Q: What does PET-OMAD-S (machine-learned potential) give for ordered In$_{0.5}$Al$_{0.5}$P (P$\bar{4}$m2)?
A: The G$_{H}$ is 33.83 GPa, the Hill Young's modulus E$_{H}$ is 88.00 GPa, the elastic stiffness constant C$_{11}$ is 128.8 GPa, the elastic stiffness constant C$_{12}$ is 35.04 GPa, the elastic stiffness constant C$_{13}$ is 57.75 GPa and the elastic stiffness constant C$_{33}$ is 102.7 GPa.

Q: What does PET-OMAD-S (machine-learned potential) give for Ru (at 6 GPa)?
A: The G$_{H}$ is 204.1 GPa, the Hill Young's modulus E$_{H}$ is 512.7 GPa, the elastic stiffness constant C$_{11}$ is 622.8 GPa, the elastic stiffness constant C$_{12}$ is 189.7 GPa, the elastic stiffness constant C$_{13}$ is 212.5 GPa and the elastic stiffness constant C$_{33}$ is 681.8 GPa.
In the lab, Ru (P63/mmc) at ambient pressure shows a shear modulus of 170 GPa (296 K) and a Young's modulus of 412 GPa (approximate). In the lab, Ru (hcp, P63/mmc) at ambient pressure shows a C11 of 562.6 GPa (single crystal, 298 K) and a C33 of 624.2 GPa (single crystal, 298 K). In the lab, Ru (hexagonal, P63/mmc) at ambient pressure shows a C12 of 187.4 GPa (single crystal, 293 K, ultrasonic) and a C13 of 168 GPa (single crystal, 298 K).

Task: estimate the PET-OMAD-S (machine-learned potential) result for PbCdSe$_{2}$ (R$\bar{3}$m).
Answer: G$_{H}$ 23.98 GPa, Hill Young's modulus E$_{H}$ 63.11 GPa, elastic stiffness constant C$_{11}$ 85.04 GPa, elastic stiffness constant C$_{12}$ 40.99 GPa, elastic stiffness constant C$_{13}$ 43.37 GPa and elastic stiffness constant C$_{33}$ 88.64 GPa

Q: What does PET-OMAD-S (machine-learned potential) give for SnSiO4 (I-4)?
A: The G$_{H}$ is 15.96 GPa, the Hill Young's modulus E$_{H}$ is 37.65 GPa, the elastic stiffness constant C$_{11}$ is 45.45 GPa, the elastic stiffness constant C$_{12}$ is -5.42 GPa, the elastic stiffness constant C$_{13}$ is 15.79 GPa and the elastic stiffness constant C$_{33}$ is 35.68 GPa.

Task: estimate the PBE result for RbBr (Fm-3m) (on the lattice of RbI).
Answer: G$_{H}$ 3.55 GPa, Hill Young's modulus E$_{H}$ 8.16 GPa, elastic stiffness constant C$_{11}$ 7.14 GPa, elastic stiffness constant C$_{12}$ 2.27 GPa and elastic stiffness constant C$_{44}$ 4.57 GPa
Experimentally, unstrained RbBr (NaCl structure, Fm-3m) has a shear modulus of 6.46 GPa (polycrystal, 298 K, Voigt-Reuss-Hill average of single-crystal constants, from single-crystal elastic constants) and a Young's modulus of 16.71 GPa (polycrystal, 298 K, Voigt-Reuss-Hill average of single-crystal constants, from single-crystal elastic constants).

Q: What does PET-OMAD-S (machine-learned potential) give for In2PAs (I-42d)?
A: The G$_{H}$ is 28.61 GPa, the Hill Young's modulus E$_{H}$ is 73.94 GPa, the elastic stiffness constant C$_{11}$ is 83.55 GPa, the elastic stiffness constant C$_{12}$ is 47.05 GPa, the elastic stiffness constant C$_{13}$ is 47.33 GPa and the elastic stiffness constant C$_{33}$ is 83.49 GPa.

Q: What does PET-OMAD-S (machine-learned potential) give for Ga2AlP2Sb (I-4m2)?
A: The G$_{H}$ is 35.61 GPa, the Hill Young's modulus E$_{H}$ is 90.88 GPa, the elastic stiffness constant C$_{11}$ is 121.2 GPa, the elastic stiffness constant C$_{12}$ is 30.96 GPa, the elastic stiffness constant C$_{13}$ is 51.38 GPa and the elastic stiffness constant C$_{33}$ is 99.30 GPa.

Q: What does PET-OMat-S (machine-learned potential) give for K$_{2}$CdCl$_{4}$ (I4/mmm)?
A: The G$_{H}$ is 7.64 GPa, the Hill Young's modulus E$_{H}$ is 20.34 GPa, the elastic stiffness constant C$_{11}$ is 37.11 GPa, the elastic stiffness constant C$_{12}$ is 7.57 GPa, the elastic stiffness constant C$_{13}$ is 13.92 GPa and the elastic stiffness constant C$_{33}$ is 36.34 GPa.

Q: What does PET-OMAD-S (machine-learned potential) give for 9R Li?
A: The G$_{H}$ is 4.81 GPa, the Hill Young's modulus E$_{H}$ is 12.81 GPa, the energy relative to the body-centred cubic (bcc) structure is -4.88 meV per atom, the Poisson's ratio ν$_{H}$ in the Hill approximation is 0.332, the aggregate compressional wave velocity V$_{P}$ is 5.806 km/s and the transverse wave speed c$_{T}$ in a polycrystalline solid is 2.909 km/s.
When Li (bcc, Im-3m) is measured, the shear modulus is 4.3 GPa, the Young's modulus is 11.7 GPa and the Poisson's ratio is 0.36 (polycrystal, derived from measured elastic moduli). When Li (phase not stated) is measured, the longitudinal speed of sound is 6.03 km/s (83 K) and the transverse speed of sound is 2820 m/s, or 2.82 km/s (83 K).

Task: estimate the PET-OMAD-S (machine-learned potential) result for Ti3Ru2Os (P-3m1).
Answer: G$_{H}$ 108.3 GPa, Hill Young's modulus E$_{H}$ 278.4 GPa, highest Γ-point phonon frequency of the simulation cell 277.4 cm-1, alloy formation enthalpy from the Pm$\bar{3}$m parent compounds TiOs and TiRu 0.266 meV per atom, Poisson's ratio ν$_{H}$ in the Hill approximation 0.285 and aggregate compressional wave velocity V$_{P}$ 5.866 km/s

Q: What does PET-OMAD-S (machine-learned potential) give for α-Mg3Bi2 (P-3m1)?
A: The G$_{H}$ is 16.24 GPa, the Hill Young's modulus E$_{H}$ is 42.76 GPa, the elastic stiffness constant C$_{11}$ is 63.47 GPa, the elastic stiffness constant C$_{12}$ is 33.36 GPa, the elastic stiffness constant C$_{13}$ is 23.50 GPa and the elastic stiffness constant C$_{33}$ is 62.36 GPa.
As measured, Mg3Bi2 (P-3m1) has a shear modulus of 13.4 GPa (resonant ultrasound spectroscopy) and a Young's modulus of 36 GPa (by resonant ultrasound spectroscopy).

Task: estimate the PET-OMAD-S (machine-learned potential) result for Heusler ScPd$_{2}$In.
Answer: G$_{H}$ 37.77 GPa, Hill Young's modulus E$_{H}$ 103.0 GPa, elastic stiffness constant C$_{11}$ 147.7 GPa, elastic stiffness constant C$_{12}$ 114.3 GPa, elastic stiffness constant C$_{44}$ 64.60 GPa and Poisson's ratio ν$_{H}$ in the Hill approximation 0.363

Task: estimate the PET-OMAD-S (machine-learned potential) result for SrPbW$_{2}$O$_{8}$ (I$\bar{4}$).
Answer: G$_{H}$ 26.42 GPa, Hill Young's modulus E$_{H}$ 70.42 GPa, highest Γ-point phonon frequency of the simulation cell 897.1 cm-1, alloy formation enthalpy from the I41/a parent compounds PbWO$_{4}$ and SrWO$_{4}$ -0.284 meV per atom, Poisson's ratio ν$_{H}$ in the Hill approximation 0.333 and aggregate compressional wave velocity V$_{P}$ 3.755 km/s

Task: estimate the PET-OMAD-S (machine-learned potential) result for AgAl3 (R-3m).
Answer: G$_{H}$ 35.90 GPa, Hill Young's modulus E$_{H}$ 94.85 GPa, elastic stiffness constant C$_{11}$ 129.2 GPa, elastic stiffness constant C$_{12}$ 57.34 GPa, elastic stiffness constant C$_{13}$ 72.67 GPa and elastic stiffness constant C$_{33}$ 133.7 GPa

Task: estimate the PBEsol result for Ga4SbP3 (P-43m).
Answer: G$_{H}$ 45.20 GPa, Hill Young's modulus E$_{H}$ 112.5 GPa, highest Γ-point phonon frequency of the simulation cell 335.4 cm-1, alloy formation enthalpy from the F$\bar{4}$3m parent compounds GaSb and GaP 60.42 meV per atom, Poisson's ratio ν$_{H}$ in the Hill approximation 0.245 and estimated Vickers hardness (empirical correlation) 6.825 GPa

Task: estimate the PET-OMAD-S (machine-learned potential) result for hcp Sc (P6$_{3}$/mmc).
Answer: G$_{H}$ 25.23 GPa, Hill Young's modulus E$_{H}$ 64.49 GPa, elastic stiffness constant C$_{11}$ 81.87 GPa, elastic stiffness constant C$_{12}$ 30.79 GPa, elastic stiffness constant C$_{13}$ 32.78 GPa and elastic stiffness constant C$_{33}$ 78.96 GPa
In the lab, it shows a shear modulus of 29.4 GPa (298 K), a Young's modulus of 75.2 GPa (298 K), a C11 of 99.3 GPa (α, hcp, 300 K), a C12 of 44.8 GPa (single crystal, 300 K), a C13 of 29.5 GPa (single crystal, 300 K) and a C33 of 106.9 GPa (hcp, single crystal, 298 K).

Task: estimate the PET-OMAD-S (machine-learned potential) result for BaTiF6 (R-3m) (on the lattice of BaGeF6).
Answer: G$_{H}$ 27.54 GPa, Hill Young's modulus E$_{H}$ 72.10 GPa, elastic stiffness constant C$_{11}$ 108.0 GPa, elastic stiffness constant C$_{12}$ 46.15 GPa, elastic stiffness constant C$_{13}$ 30.82 GPa and elastic stiffness constant C$_{33}$ 135.0 GPa

Q: What does PBEsol give for alpha-alane (AlH$_{3}$) (+1% biaxial strain in the (10-10) plane)?
A: The G$_{H}$ is 47.85 GPa, the Hill Young's modulus E$_{H}$ is 100.1 GPa, the E$_{strain}$ is 0.080 meV per atom, the half-trace of the in-plane stress tensor (compression negative) is 1.233 GPa and the Poisson's ratio ν$_{H}$ in the Hill approximation is 0.046.

Task: estimate the PBEsol result for BeSO4 (I-4) (+2% biaxial strain in the (001) plane).
Answer: G$_{H}$ 31.91 GPa, Hill Young's modulus E$_{H}$ 70.36 GPa, elastic stiffness constant C$_{11}$ 79.61 GPa, elastic stiffness constant C$_{12}$ -23.66 GPa and elastic stiffness constant C$_{13}$ 22.31 GPa

Q: What does PBEsol give for ordered Ba$_{0.25}$Ca$_{0.75}$S (Pm$\bar{3}$m)?
A: The G$_{H}$ is 34.89 GPa, the Hill Young's modulus E$_{H}$ is 86.66 GPa, the highest Γ-point phonon frequency of the simulation cell is 280.6 cm-1, the alloy formation enthalpy from the Fm$\bar{3}$m parent compounds CaS and BaS is 104.2 meV per atom, the Poisson's ratio ν$_{H}$ in the Hill approximation is 0.242 and the aggregate compressional wave velocity V$_{P}$ is 5.685 km/s.

Task: estimate the LDA result for perovskite KMgF$_{3}$ (Pm$\bar{3}$m).
Answer: G$_{H}$ 54.81 GPa, Hill Young's modulus E$_{H}$ 136.3 GPa, elastic stiffness constant C$_{11}$ 172.3 GPa, elastic stiffness constant C$_{12}$ 46.88 GPa and elastic stiffness constant C$_{44}$ 50.10 GPa
Experimentally, it has a shear modulus of 48.86 GPa (perovskite, single crystal, 298 K, Hill average of single-crystal constants, ultrasonic pulse), a C11 of 138.5 GPa (298 K, ultrasonic pulse superposition), a C12 of 44.1 GPa (298 K, ultrasonic pulse superposition) and a C44 of 49.83 GPa.

Q: What does PBEsol give for B3PN2 (Imm2)?
A: The G$_{H}$ is 251.4 GPa, the Hill Young's modulus E$_{H}$ is 576.7 GPa, the highest Γ-point phonon frequency of the simulation cell is 992.4 cm-1, the alloy formation enthalpy from the F$\bar{4}$3m parent compounds BP and BN is 441.8 meV per atom, the Poisson's ratio ν$_{H}$ in the Hill approximation is 0.147 and the estimated Vickers hardness (empirical correlation) is 37.97 GPa.

Q: What does SevenNet-l3i5 (machine-learned potential) give for NbMo (Pm$\bar{3}$m)?
A: The G$_{H}$ is 41.56 GPa, the Hill Young's modulus E$_{H}$ is 117.3 GPa, the elastic stiffness constant C$_{11}$ is 283.8 GPa, the elastic stiffness constant C$_{12}$ is 187.8 GPa, the elastic stiffness constant C$_{44}$ is 37.74 GPa and the Poisson's ratio ν$_{H}$ in the Hill approximation is 0.411.

Q: What does LDA give for fluorite-type ScH$_{2}$ (Fm$\bar{3}$m) (remark: doubtful)?
A: The G$_{H}$ is 70.89 GPa, the Hill Young's modulus E$_{H}$ is 174.8 GPa, the elastic stiffness constant C$_{11}$ is 180.2 GPa, the elastic stiffness constant C$_{12}$ is 73.55 GPa, the Poisson's ratio ν$_{H}$ in the Hill approximation is 0.233 and the aggregate compressional wave velocity V$_{P}$ is 8.191 km/s.

Q: What does rigid-ion Morse (force field) give for CaZn$_{2}$O$_{3}$ (I4/mmm)?
A: The G$_{H}$ is 48.70 GPa, the Hill Young's modulus E$_{H}$ is 130.9 GPa, the elastic stiffness constant C$_{11}$ is 234.6 GPa, the elastic stiffness constant C$_{12}$ is 94.30 GPa, the elastic stiffness constant C$_{13}$ is 80.91 GPa and the elastic stiffness constant C$_{33}$ is 278.2 GPa.

Task: estimate the PET-OMAD-S (machine-learned potential) result for CuIr (P$\bar{6}$m2).
Answer: G$_{H}$ 96.60 GPa, Hill Young's modulus E$_{H}$ 256.8 GPa, elastic stiffness constant C$_{11}$ 439.7 GPa, elastic stiffness constant C$_{12}$ 207.7 GPa, elastic stiffness constant C$_{13}$ 147.7 GPa and elastic stiffness constant C$_{33}$ 382.7 GPa

Q: What does PBE give for zinc-blende AlAs (F-43m)?
A: The G$_{H}$ is 39.86 GPa, the Hill Young's modulus E$_{H}$ is 99.85 GPa, the elastic stiffness constant C$_{11}$ is 103.9 GPa, the elastic stiffness constant C$_{12}$ is 48.84 GPa, the elastic stiffness constant C$_{44}$ is 51.06 GPa and the Poisson's ratio ν$_{H}$ in the Hill approximation is 0.252.
In experiments on AlAs (F-43m), the shear modulus is 44 GPa, the Young's modulus is 116 GPa, the C11 is 119.9 GPa (zincblende), the C12 is 57.5 GPa (zincblende), the C44 is 57.2 GPa (zinc blende, 300 K) and the Poisson's ratio is 0.26 (zincblende).

Task: estimate the PET-OMAD-S (machine-learned potential) result for Rb2BrCl (P4/mmm).
Answer: G$_{H}$ 7.64 GPa, Hill Young's modulus E$_{H}$ 19.54 GPa, highest Γ-point phonon frequency of the simulation cell 102.2 cm-1, alloy formation enthalpy from the Fm$\bar{3}$m parent compounds RbCl and RbBr 8.014 meV per atom, Poisson's ratio ν$_{H}$ in the Hill approximation 0.280 and aggregate compressional wave velocity V$_{P}$ 2.815 km/s

Q: What does PET-OMAD-S (machine-learned potential) give for BaAgSF (P4/nmm)?
A: The G$_{H}$ is 27.88 GPa, the Hill Young's modulus E$_{H}$ is 71.83 GPa, the elastic stiffness constant C$_{11}$ is 102.9 GPa, the elastic stiffness constant C$_{12}$ is 33.60 GPa, the elastic stiffness constant C$_{13}$ is 41.54 GPa and the elastic stiffness constant C$_{33}$ is 73.49 GPa.

Q: What does PET-OMAD-S (machine-learned potential) give for GaAl2PAs2 (I-4m2)?
A: The G$_{H}$ is 38.05 GPa, the Hill Young's modulus E$_{H}$ is 96.84 GPa, the elastic stiffness constant C$_{11}$ is 130.3 GPa, the elastic stiffness constant C$_{12}$ is 29.33 GPa, the elastic stiffness constant C$_{13}$ is 53.98 GPa and the elastic stiffness constant C$_{33}$ is 103.5 GPa.

Q: What does PBEsol give for rock salt BaSe (-1% biaxial strain in the (001) plane)?
A: The G$_{H}$ is 23.44 GPa, the Hill Young's modulus E$_{H}$ is 59.64 GPa, the E$_{strain}$ is 2.595 meV per atom, the half-trace of the in-plane stress tensor (compression negative) is -1.109 GPa and the Poisson's ratio ν$_{H}$ in the Hill approximation is 0.272.

Task: estimate the PET-OMAD-S (machine-learned potential) result for K$_{4}$H$_{3}$F (Pm$\bar{3}$m).
Answer: G$_{H}$ 11.72 GPa, Hill Young's modulus E$_{H}$ 28.43 GPa, highest Γ-point phonon frequency of the simulation cell 682.0 cm-1, alloy formation enthalpy from the Fm$\bar{3}$m parent compounds KF and KH 5.537 meV per atom, Poisson's ratio ν$_{H}$ in the Hill approximation 0.213 and aggregate compressional wave velocity V$_{P}$ 4.255 km/s